Simulation summary

Mo$_4$S$_3$Se$_4$Te (space group P3m1, #156), neutral Vac$_{\mathrm{Mo}}$ (site 2 of 4), periodic cell with 48 atoms by HSE (remark: doubtful) -> total spin magnetic moment of the cell 2 Bohr magnetons
anatase hafnia, neutral Vac$_{\mathrm{Hf}}$, in the oxygen-rich limit, using a cell of 30 atoms by GGA-PBEsol (remark: doubtful) -> defect formation enthalpy ΔH$_f$ 7.5 eV
YGaAlN$_3$ (space group Cm, #8) by HSEsol -> calculated E$_g$ 3.0 eV
sodium iodide (space group R$\bar{3}$m, #166) by GGA-PBEsol -> calculated E$_g$ 3.6 eV; vs expt.: NaI (phase not stated): band gap 5.9 eV (single crystal, direct)
TiVSi4 (space group P21/m), (010) surface, 3.6 Å film by GGA-PBEsol -> near-Fermi-level density of states (DOS, window half-width ≈ 0.2 eV) 0.572 states/eV per atom
Y2InCu (space group P4/mmm) by r²SCAN -> near-Fermi-level density of states (DOS, window half-width ≈ 0.4 eV) 0.729 states/eV per atom, Voigt–Reuss–Hill shear modulus 34.90 GPa, isotropic Young's modulus in the Voigt–Reuss–Hill (VRH) scheme 89.37 GPa, ΔE$_{mix}$ vs. Pm$\bar{3}$m YCu and Pm$\bar{3}$m YIn 52.84 meV per atom, Poisson's ratio (Voigt–Reuss–Hill average) 0.280, polycrystalline longitudinal sound velocity 4.319 km s⁻¹
(010)-oriented NbW$_2$MoSi$_8$ surface (space group Cmmm, #65), 7.9 Å slab by GGA-PBEsol -> E$_{surf}$ 2.5 J m-2
(10$\bar{1}$0)-oriented w-aluminum nitride surface, 8.1 Å slab by GGA-PBE -> calculated E$_g$ 2.5 eV; vs expt.: bulk AlN (2H, P63mc): band gap 6.2 eV (direct)
(010)-oriented SnSi$_5$ surface (space group Imm2, #44), 17.8 Å layer with hydrogen surface passivation by HSE06@PBE -> ionisation energy 4.5 eV
Na2LiF3 (space group P-3m1), (10-10) surface, 8.2 Å film by HSE06@PBE -> electron affinity (EA) 1.4 eV
PtSeTe (space group P3m1, #156), Br$_{\mathrm{Se}}$, 1 of 9 replaced by r2SCAN+rVV10 -> near-Fermi-level density of states (DOS, window half-width ≈ 0.4 eV) 0.324 states/eV per atom
CsNiCl3 (space group P63/mmc), (11-20) surface, 14.2 Å film by r²SCAN -> largest atomic spin magnetic moment 1.582 Bohr magnetons
Sr$_3$HfNb$_2$O$_9$ (space group Cmmm, #65) by GGA-PBE -> near-Fermi-level density of states (DOS, window half-width ≈ 0.4 eV) 0.192 states/eV per atom
Ta$_3$MoSe$_5$S$_3$, 2D form by PET-OMat-S (machine-learned potential) -> enthalpy of mixing from the two-dimensional end members Mo$_4$Se$_5$S$_3$ and Ta$_4$Se$_5$S$_3$ of the same structure type 6.025 meV per atom
(110)-oriented NaCl-type sodium hydride surface, 10.2 Å slab by HSE -> calculated lowest direct band-gap energy E$_{dir}$ 4.350 eV
(110)-oriented Ba$_2$S$_3$ surface (space group I4$_1$md, #109), 6.2 Å slab by optB88-vdW (remark: doubtful: it includes the strain energy of another functional's geometry) -> E$_{surf}$ 0.7 J m-2
ZrSi$_3$C$_4$ (space group P3m1, #156) by SevenNet-l3i5 (machine-learned potential) -> atomic volume 12 Å³/atom
(010)-oriented MgCdZn$_4$O$_6$ surface (space group Cm, #8), 5.0 Å slab by vdW-DF-cx (remark: doubtful: it includes the strain energy of another functional's geometry) -> E$_{surf}$ 1.3 J m-2
ordered Si$_{0.5}$Ge$_{2.5}$N$_4$ (space group Pm, #6), neutral Cu$_{\mathrm{i}}$, 28-atom supercell, elemental reference states by GGA-PBEsol (remark: doubtful) -> defect formation enthalpy ΔH$_f$ 3.1 eV
(110)-oriented TiHfCN surface (space group P4/mmm, #123), 8.9 Å slab by GGA-PBE -> E$_{surf}$ 1.4 J m-2
HfSnS$_2$Se$_2$ (space group Pm, #6), neutral Hf$_{\mathrm{i}}$, 24-atom supercell, elemental reference states by PET-OMAD-S+D3(BJ) (machine-learned potential) -> defect formation enthalpy ΔH$_f$ -3.1 eV
CaH$_4$CdO$_4$ (space group P2/m, #10) by SevenNet-0+D3(BJ) (machine-learned potential) -> softest optical mode frequency at q = 0 (negative if unstable) 88.76 1/cm
B2 RuTi by SevenNet-0 (machine-learned potential) -> formation energy from the elements -0.8 eV per atom; vs expt.: formation enthalpy -154 kJ/mol (by calorimetry)
Ca4Hf3ZrS12 (space group Pm) by MACE-MPA-0 (machine-learned potential) -> Voigt–Reuss–Hill shear modulus 26.39 GPa, isotropic Young's modulus in the Voigt–Reuss–Hill (VRH) scheme 68.04 GPa, maximum phonon frequency at Γ (simulation cell) 338.5 1/cm, ΔE$_{mix}$ vs. Pnma CaZrS$_3$ and Pnma CaHfS$_3$ 0.180 meV per atom, Poisson's ratio (Voigt–Reuss–Hill average) 0.289, polycrystalline longitudinal sound velocity 4.463 km s⁻¹
Mg2Zn2Br7Cl, sheet by PBEsol+D3(BJ) (remark: doubtful: it includes the strain energy of another functional's geometry) -> enthalpy of mixing from the two-dimensional end members MgZnBr$_4$ and MgZnCl$_4$ of the same structure type 4.663 meV per atom
NbWSe$_2$S$_2$ (space group P3m1, #156), neutral Vac$_{\mathrm{Se}}$ (next to 3 W), 24-atom supercell, elemental reference states by GGA-PBE (remark: doubtful: it includes the strain energy of another functional's geometry) -> defect formation enthalpy ΔH$_f$ 2.9 eV
Th$_2$Zn (space group I4/mcm, #140) by GGA-PBEsol -> incompressibility 76 GPa
(010)-oriented ordered Si$_{0.5}$Ge$_{0.5}$ surface (space group Ama2, #40), 11.1 Å layer with hydrogen surface passivation by HSE06@PBE -> calculated lowest direct band-gap energy E$_{dir}$ 1.744 eV
ScGe$_2$SbSe$_5$ (space group P3m1, #156) by rev-vdW-DF2 (remark: doubtful) -> hole effective mass m$_h$* harmonically averaged over directions 0.821 m_0
(001)-oriented magnesia surface (space group Fm$\bar{3}$m, #225), 16.8 Å slab by PBE+D3 -> electron affinity (EA) 1.1 eV; vs expt.: MgO (Fm-3m): electron affinity 0.85 eV
Ta2PdS6 (space group C2/m), neutral Ta vacancy, 27-atom cell, from the pure elements by rev-vdW-DF2 (remark: doubtful: it includes the strain energy of another functional's geometry) -> defect formation enthalpy ΔH$_f$ 6.7 eV
ordered In$_{0.5}$Ga$_{0.5}$Se (space group Cm, #8), 2D form, 1L by PBEsol+D3 -> calculated E$_g$ 1.8 eV